ZrAgCu4 (F-43m): calculated and measured properties

### Lattice constant a
| source | value | notes |
|---|---|---|
| r²SCAN | 6.935 Å | calculated |
| GGA-PBEsol | 6.905 Å | calculated |
| lab | 6.96 Å | polycrystal, X-ray powder diffraction |